- Ba4BiAsSb2O12 [I4/mmm], -1% uniaxial strain along [001]: GGA-PBEsol DOS near EF (about ±0.4 eV) 0.077 states/eV per atom, E_strained − E_unstrained 1.047 meV/atom, uniaxial stress σ (positive in tension) -2.084 GPa
- Sc₂Ge₂Te₅ [P3̄m1], under biaxial strain of -0.8% in the (101̄0) plane: rev-vdW-DF2 theoretical bandgap 0.60 eV
- YScAl2O6 [P21/c]: MACE-MPA-0 (machine-learned potential) volume per atom 11.8 Å³/atom
- Pd₄HfCaP₄ [C2/m], +2% strain applied along the [010] axis: GGA-PBE cell parameter a 10.76 Å, length of lattice vector b 4.091 Å, unit-cell parameter c 8.240 Å, density 7.537 g/cm^3, nearest-neighbor distance averaged over all atoms 2.425 Å, minimum first-shell coordination distance d_min of Pd 2.343 Å
- GeSiO₄ [Cmmm], sheared by +4.5% between the [001] and [010] axes: LDA static k value 12.0
- GaInAl₂TeSe₃, sheet, biaxial in-plane strain ε = -1%: PET-OMat-S (machine-learned potential) E_strained − E_unstrained 1.610 meV/atom, average in-plane stress σ2D (+ tensile, − compressive) -0.777 N/m
- Sn₄Se₅S₃ [Cm], +3% strain applied along the [001] axis: PBE+D3(BJ) cell parameter a 13.03 Å, length of lattice vector b 7.532 Å, unit-cell parameter c 6.128 Å, density 5.332 g/cm^3, nearest-neighbor distance averaged over all atoms 2.651 Å, minimum first-shell coordination distance d_min of S 2.602 Å
- ZnHgSSe [P3m1], under biaxial strain of -0.8% in the (0001) plane: PET-MAD-S 1.6 (machine-learned potential) (remark: without LO-TO splitting) highest Γ-point phonon frequency 310 cm-1
- PbBrI, sheet: PBE+D3(BJ) (remark: doubtful) IP 6.54 eV
- PbTlMg₁₀ [C2]: PBE+D3(BJ) (remark: doubtful: it includes the strain energy of another functional's geometry) formation energy from the elements -0.01 eV per atom
- AgCd2AlS4 [Pmn21], +3% biaxial strain in the (001) plane: GGA-PBEsol distance from S to its farthest first-shell neighbor 2.586 Å, εzz (z normal to the (001) plane) -2.634 %
- La2FeAlO6 [C2/m]: optB88-vdW largest atomic spin magnetic moment 3.951 μB
- Zn₂SSe [P3m1], under biaxial strain of -4.5% in the (0001) plane: GGA-PBEsol volume per atom 19.5 Å³/atom
- NiAl2 [P-3m1], +1% biaxial strain in the (0001) plane: SevenNet-0 (machine-learned potential) lowest zone-centre optic mode frequency (negative when imaginary) 173.7 cm-1
- PtIrTaW [Pmm2]: revPBE theoretical bandgap 0.00 eV
- Sb₂S₂Te [I4/mmm], under an applied pressure of 1 GPa: GGA-PBE (remark: doubtful) DOS near EF (about ±0.2 eV) 0.137 states/eV per atom
- trisilicon tetranitride (Si₃N₄) [P6₃/m], 15 GPa, relaxed from the P63 structure: GGA-PBEsol H − H(P63/m) 0.000 meV/atom
- Mo₂W₃N₅ [Amm2], under biaxial strain of -0.8% in the (100) plane: PET-OMat-S (machine-learned potential) volume per atom 10.2 Å³/atom
- orthorhombic barium diiodide [Pnma]: GGA-PBE theoretical direct gap Eg,dir 3.528 eV
- Bi3SbTe6, sheet: GGA-PBEsol (remark: doubtful) hole effective mass (harmonic mean over directions) 0.438 m0
- Ni₆CoMn [Pmm2]: GGA-PBE theoretical bandgap 0.00 eV
- Ga2AlSbAs2 [P3m1]: PET-OMat-S (machine-learned potential) volume per atom 25.7 Å³/atom
- AlSc₂N₃ [Immm], under biaxial strain of +1.5% in the (001) plane: r²SCAN volume per atom 10.7 Å³/atom
- stannite-type GaZn₂CuS₄, -0.75% strain applied along the [001] axis: PET-OMat-S (machine-learned potential) volume per atom 19.6 Å³/atom [experiment: unstrained GaZn2CuS4 (I-42m): volume 19.03 Å³/atom (299 K, diffraction)]